When monoclinic Cd4Hg2SeTe5 [Cm] (at 3 GPa) is calculated with HSE12, the calculated minimum direct band gap is 1.279 eV.
When orthorhombic CaMgO10Ti4 [Amm2] (+0.5% uniaxial strain along [001]) is calculated with HSE06, the calculated minimum direct band gap is 4.696 eV and the directionally averaged hole effective mass (harmonic mean) is 2.083 m_0.
When trigonal ordered Na0.5Li0.5ScS2 [P3m1] (at 16 GPa) is calculated with evGW0@r2SCAN, the calculated minimum direct band gap is 3.917 eV.
When tetragonal CsO4RbW [I-4] is calculated with DD-r2SCANH, the calculated minimum direct band gap is 8.518 eV.
When 2H-strontium nickelate (at 9 GPa) is calculated with revM06, the calculated minimum direct band gap is 5.060 eV and the median energy of optical transitions is 7.869 eV.
When cubic MgO6SrTaY [F-43m] (on the lattice of BaMgYTaO6) is calculated with sX-LDA, the calculated minimum direct band gap is 4.364 eV.
We ran MGGAC on rhombohedral C4Cl3CoO4Si [R3] and found that its calculated minimum direct band gap is 4.321 eV.
When 3R delafossite CuO2Y (+2.4% biaxial strain in the (10-10) plane, other dimensions held) is calculated with HSE06, the calculated minimum direct band gap is 4.121 eV, the energy relative to the unstrained structure is 15.86 meV atom⁻¹ and the average in-plane stress (tensile positive) is 6.984 GPa.
We ran TASK on rhombohedral lutetium(III) selenide (Lu2Se3) [R-3] (on the lattice of Sc2Se3) and found that its calculated minimum direct band gap is 2.873 eV.
When tetragonal ordered CsBa0.5Sr0.5TeF [P4mm] is calculated with SCAN0, the calculated minimum direct band gap is 2.703 eV.
We ran r²SCAN on hexagonal As2Ba3Bi [P-62m] and found that its calculated minimum direct band gap is 0.630 eV.
We ran HLE17 on orthorhombic Cd3GeS3Te [Amm2] (-3% biaxial strain in the (001) plane) and found that its calculated minimum direct band gap is 2.056 eV.
When In2GaAl2N5 [I-4m2] is calculated with r²SCAN, the calculated minimum direct band gap is 1.369 eV.
We ran PBEsol on monoclinic Hf2O8SiTi [P2/m] (at 9 GPa) and found that its calculated minimum direct band gap is 2.320 eV.
We ran r²SCAN on MgZnO2 [C2/m] (+3% biaxial strain in the (001) plane) and found that its calculated minimum direct band gap is 2.559 eV. Experimentally, MgZnO2 (alloy, P63mc) has a band gap of 4.5 eV (film).
When tetragonal BrCdCl2Rb [P4/mmm] (on the lattice of CsCdCl2Br) is calculated with r2SCAN+SOC, the calculated minimum direct band gap is 2.334 eV.
We ran evGW0@r2SCAN on tetragonal F4Na2Zn [I4/mmm] and found that its calculated minimum direct band gap is 9.884 eV.
When monoclinic AlLu4NO8Si [P2_1/c] is calculated with BLYP, the calculated minimum direct band gap is 4.022 eV.
When monoclinic C12H12O4 [C2/m] (at 1.5 GPa) is calculated with DD-r2SCANH, the calculated minimum direct band gap is 7.741 eV.
We ran HSE06 on trigonal BrCa2H3 [P-3m1] (+0.8% uniaxial strain along [0001]) and found that its calculated minimum direct band gap is 2.878 eV, its energy relative to the unstrained structure is 0.189 meV atom⁻¹ and its uniaxial stress (+ tensile, − compressive) is 0.630 GPa.
When orthorhombic Al4GeO4 [Cmc2_1] is calculated with HSE06, the calculated minimum direct band gap is 3.545 eV and the median energy of optical transitions is 7.146 eV.
We ran DD-RSH-CAM on TiP2O6F2 [P-3m1] and found that its calculated minimum direct band gap is 6.306 eV.
We ran MN12-SX on tetragonal ordered BaYO2I0.5Br0.5 [P4mm] (on the lattice of Sr2Y2O4IBr) and found that its calculated minimum direct band gap is 3.837 eV.
When orthorhombic C4H10N2O4 [P2_12_12_1] (at 4 GPa) is calculated with LDA, the calculated minimum direct band gap is 4.824 eV. In the lab, C4H10N2O4 (P212121) at ambient pressure shows an optical gap of 5.1 eV (single crystal, UV-vis absorbance and diffuse reflectance edge).
We ran HISS on GeSc2Te4 [I-4m2] and found that its calculated minimum direct band gap is 1.111 eV.
When tetragonal ordered PbMgS0.5Se1.5 [P4mm] (at 1.5 GPa) is calculated with mTASK, the calculated minimum direct band gap is 2.122 eV.
We ran HSE06 on Cd3ZnS2Te2 [R3m] (-1% biaxial strain in the (0001) plane) and found that its calculated minimum direct band gap is 0.908 eV, its energy relative to the unstrained structure is 1.658 meV atom⁻¹ and its average in-plane stress (tensile positive) is -0.937 GPa.
We ran M11-L on Au2CdSiS4 [Pmn21] and found that its calculated minimum direct band gap is 1.957 eV.
We ran WC on RbLiHfF6 [P312] (on the lattice of RbLiTiF6) and found that its calculated minimum direct band gap is 7.755 eV.
We ran SCAN0 on Rh4Sb4SeS3 [R3] (-1.5% biaxial strain in the (0001) plane) and found that its calculated minimum direct band gap is 2.738 eV.
When tetragonal BZO (BaZrO3) [I4/mcm] (+2.25% shear strain between [110] and [001]) is calculated with HSE06, the calculated minimum direct band gap is 4.675 eV, the energy relative to the unstrained structure is 2.102 meV atom⁻¹ and the σ_shear is 2.042 GPa. As measured, unstrained BaZrO3 (cubic perovskite, Pm-3m) has a smallest direct gap of 4.89 eV (UV-visible transmittance).
We ran r²SCAN on rhombohedral ordered Mg0.5Cd0.5S0.75Te0.25 [R3m] and found that its calculated minimum direct band gap is 0.973 eV.